- CuCrS₂ (copper chromium disulfide) (R3m): LDA+U largest spin moment on one atom 3.099 μB [measured: ordered moment = 2.37 μB (for Cr, by neutron diffraction)]
- spinel cobalt gallate: DFT-r2SCAN largest spin moment on one atom 2.564 μB
- Al₂SeS (P3m1), arsenic-on-sulfur substitution (AsS) (site 2 of 4), sublattice concentration 1/12: r2SCAN+D3(BJ) largest spin moment on one atom 0.247 μB
- VSeS (P6̄m2): HSE03 largest spin moment on one atom 1.085 μB
- RbNiCl₃ (rubidium nickel chloride) (P6₃/mmc): LDA (VWN)+U (remark: not the ground state) largest spin moment on one atom 1.615 μB [measured: ordered moment = 1.6 μB (for Ni, extrapolated to 0 K)]
- double perovskite barium magnesium rhenium oxide: DFT-PBE largest spin moment on one atom 0.696 μB
- trirutile Ta₂VO₆: DFT-PBE largest spin moment on one atom 2.297 μB
- MnBi2Te4 (R-3m), sheet, 2 layers: TPSS largest spin moment on one atom 4.188 μB
- GeC₃ (P4̄m2), neutral carbon vacancy (VC) (next to 2 C), cell size N_atoms = 32: DFT-r2SCAN largest spin moment on one atom 0.338 μB
- cubic strontium titanate (Pm3̄m), neutral strontium vacancy (VSr), cell size N_atoms = 40: RPBE largest spin moment on one atom 0.000 μB
- CuC2N2S2 (P-1), sheet, 2 layers: PBE+D3(BJ) (remark: not the ground state; doubtful) largest spin moment on one atom 0.434 μB
- Hf3ZrO8 (Pmm2), neutral Hf vacancy (site 2 of 2), 24-atom cell: DFT-PBEsol largest spin moment on one atom 0.587 μB